DFT results

Be2SiC2 (space group P4_2/nmc, #137) | HSE06 | calculated minimum direct band gap: 1.91 eV
silicon dioxide (space group Pna2_1, #33) | HSE06 | calculated minimum direct band gap: 7.62 eV [measured: SiO2 (P42/mnm): optical gap 8.75 eV (single crystal, 290 K, optical absorption threshold)]
tellurium trioxide (space group R32, #155) | HSE06 | calculated minimum direct band gap: 2.35 eV | calculated electronic band gap Eg with SOC included: 2.35 eV [measured: TeO3 (R-3c): band gap 3.1 eV (reanalysis of a published diffuse reflectance spectrum)]
PbHg3CdZn4Sn3O16 (space group P1, #1) | HSE06 | calculated minimum direct band gap: 1.51 eV | calculated electronic band gap Eg with SOC included: 1.51 eV
CsK3Ge9 (space group I4mm) | r2SCANh | calculated minimum direct band gap: 1.92 eV | mass per unit volume: 3.60 g/cc | energy relative to competing phases: 35 meV/atom
MgVO2 (space group I4_1/amd, #141) | HSE06 | calculated minimum direct band gap: 3.77 eV
PbGeO4 (space group Pbcn, #60) | HSE06 | calculated minimum direct band gap: 1.35 eV | calculated electronic band gap Eg with SOC included: 1.27 eV
Tl6PbCd9Te6F14 (space group I-4m2, #119) | HSE06 | calculated minimum direct band gap: 2.01 eV | calculated electronic band gap Eg with SOC included: 1.72 eV
tristrontium aluminate (space group I4/mmm, #139) | HSE06 | calculated minimum direct band gap: 3.87 eV [measured: Sr3Al2O6 (Pa-3): band gap 6.3 eV]
Be2HfF8 (space group P-4n2, #118) | HSE06 | calculated minimum direct band gap: 9.31 eV
CaZnHf2O6 (space group R-3) | HSE06 | calculated minimum direct band gap: 5.94 eV | calculated electronic band gap Eg with SOC included: 5.77 eV
Sr3Cu2Al2O5S2 (space group I4/mmm, #139) | HSE06 | calculated minimum direct band gap: 3.00 eV | calculated electronic band gap Eg with SOC included: 2.99 eV